Calculations on gamma-InSe with B3LYP (remark: it relaxed far from the starting structure) yield a formation energy of -0.69 eV per atom. In the lab, it shows a formation enthalpy of -118 kJ/mol, or -0.611 eV per atom (at 298 K).
With B3LYP, we obtain for theta-Fe₄Al₁₃ a formation energy of -0.22 eV per atom.
Calculations on MoB-type WB with HSE06 hybrid DFT yield a formation energy of -0.39 eV per atom. When it is measured, the formation enthalpy is -63 kJ/mol (α, tetragonal Bg α-MoB-type, 298 K).
Calculations on NdB₆ (Pm-3m, cubic) with vdW-DF3-opt2 yield a formation energy of -0.49 eV per atom. Experiment gives it a formation enthalpy of -327 kJ/mol, or -0.484 eV per atom (at 298 K).
Calculations on BaCuB₂O₅ (C2, monoclinic) with revPBE+D3 yield a formation energy of -2.10 eV per atom.
Calculations on Cs₂AgBiCl₆ double perovskite with GGA-PBEsol yield a formation energy of -1.40 eV per atom.
Calculations on cubic CsSnCl₃ (Pm-3m, cubic) with r2SCAN meta-GGA yield a formation energy of -1.64 eV per atom.
Calculations on LaNi₁₂B₆ (Cmc2₁, orthorhombic) with optB88-vdW yield a formation energy of -0.38 eV per atom.
Calculations on Ba4Ag3Ge20 (Pm-3n) with vdW-DF-cx yield a formation energy of -0.31 eV per atom.
With rVV10, we obtain for orthorhombic YAlO₃ a formation energy of -3.53 eV per atom. Measurements on YAlO3 (Pnma) find a formation enthalpy of -1813.4 kJ/mol, or -3.7589 eV/atom (perovskite, 298 K).
With vdW-DF3-opt2, we obtain for langbeinite Tl₂Cd₂(SO₄)₃ a formation energy of -1.42 eV per atom.
With revPBE+D3, we obtain for β-LiAl (Fd-3m) a formation energy of -0.21 eV per atom. Measurements on LiAl (Fd-3m) find a formation enthalpy of -13 kcal/mol (298 K).